First-principles data

zircon (ZrSiO4), +1.5% biaxial strain in the (110) plane; r²SCAN (remark: without LO-TO splitting); highest phonon wavenumber at q = 0 (without LO–TO splitting) 989 cm⁻¹; vs measured: unstrained ZrSiO4 (zircon, tetragonal, I41/amd): highest zone-centre phonon 1008 cm⁻¹ (Raman spectroscopy)
Ba4SeS2Te (Pmmm); HSE; theoretical smallest direct gap 2.668 eV